Computed values

- NbSeTe, 2D form: LDA (remark: doubtful) work function 5.57 eV
- silica (SiO2) (Fd-3m, #227), -1% biaxial strain in the (110) plane: PBE volume 17.1 Å³/atom; vs experiment: unstrained SiO2 (Fd-3m): volume 15.04 Å³/atom (diffraction)
- AgCu7O4 (R-3m, #166): PBE volume 14.1 Å³/atom
- RuWO5 (P4/nmm, #129): PBEsol energy of formation -1.44 eV/atom
- PHF2 (P212121, #19), -2.25% biaxial strain in the (001) plane: vdW-DF-cx computed band gap 2.67 eV
- magnesium germanium nitride (MgGeN2) (P3m1, #156): PET-MAD-S 1.6+D3(BJ) (machine-learned potential) energy of formation -0.60 eV/atom
- Ge2SbGaTe5 (P3m1, #156), +2% biaxial strain in the (0001) plane, other dimensions held: rev-vdW-DF2 energy relative to the unstrained cell 6.134 meV/atom, mean in-plane stress, positive in tension 1.783 GPa
- sulfur (S) (P3121, #152): LDA computed smallest direct gap 2.032 eV
- BiNbO4 (Cmmm): PBE+rVV10L (remark: doubtful: it includes the strain energy of another functional's geometry) energy of formation -1.97 eV/atom
- Co3NiSi4 (R3, #146), -0.75% biaxial strain in the (0001) plane: GFN1-xTB (tight binding) energy relative to the unstrained cell 0.898 meV/atom, mean in-plane stress, positive in tension -1.727 GPa
- ScYAl2O6 (P4/mmm, #123): PBEsol density 4.838 g/cm³, mean distance to the nearest neighbour 1.970 Å, lattice constant a 3.653 Å, lattice constant c 7.302 Å, mean distance from the Sc site to its 12 nearest neighbours 2.569 Å
- Pb2ZrSnO6 (P4mm, #99), -1% biaxial strain in the (110) plane: PBEsol strain normal to the (110) plane 0.800 %